Compound, Space group, Case, Functional, Result, measured
MnRh2Al3, P4/mmm, -, PBEsol, density of states within about 0.2 eV of the Fermi level 0.478 states/eV per atom; spin polarisation near the Fermi level -63.20 %; shear modulus (Hill average) 101.8 GPa; Young's modulus (Hill average) 258.1 GPa; elastic constant C11 316.9 GPa; elastic constant C12 141.0 GPa, -
InAlSe3, R32, -, r2SCAN, formation energy -0.76 eV/atom, -
MgZn4O5, I-4m2, -, PBE0-1/3+SOC, calculated band gap 4.34 eV, "Mg0.2Zn0.8O (wurtzite, P63mc): band gap 3.58 eV (film, 300 K, UV-Vis transmittance and reflectance)"
InGaS2Se, Cmc21, -, r2SCAN+D3(BJ), volume 23.3 Å³/atom, -
Cs2CuPbF6, Fm-3m, same cell size and shape as Cs2AgPbF6, r2SCAN, density of states within about 0.2 eV of the Fermi level 0.413 states/eV per atom; spin polarisation near the Fermi level -100 %; largest spin moment on one atom 0.757 μB, -
Zr3S2Se4, P-3m1, "(0001) biaxial strain, ε = +2%", r2SCAN+rVV10, volume 25.4 Å³/atom, -
AuCuGa2Se4, I-4, -, HSE06, calculated smallest direct gap 0.881 eV; hole mass (harmonic mean over directions) 0.242 m_e, -
Mg3HfTi2Ir3Al3, Imm2, -, mBEEF, energy of mixing from MgTiIrAl and MgHfIrAl in the F-43m structure 1.835 meV/atom, -
RbCrS2, R3m, -, PBEsol+DMFT, largest lasting moment of a d shell in the paramagnet 3.152 μB; largest instantaneous moment of a d shell 3.351 μB, -
Ga2Si2O7, C2/m, -, DD-r2SCANH, calculated smallest direct gap 7.338 eV, -
fluorite-type strontium difluoride, -, -, PET-OMAD-S (machine-learned potential), mean lattice thermal conductivity at 300 K 7.442 W/(m K); mean lattice thermal conductivity at 300 K with a single isotope of each element 7.452 W/(m K), "thermal conductivity 8.07 W/(m K) (single crystal, 300 K)"
ScAl5N6, P-4m2, "(110) biaxial strain, ε = -0.8%", r2SCAN, lowest optical phonon at the zone centre (negative if imaginary) 126.0 cm⁻¹; mean lattice thermal conductivity at 300 K 114.2 W/(m K); lattice thermal conductivity across the c axis at 300 K 146.5 W/(m K); lattice thermal conductivity along the c axis at 300 K 49.67 W/(m K); mean lattice thermal conductivity at 300 K with a single isotope of each element 114.3 W/(m K), -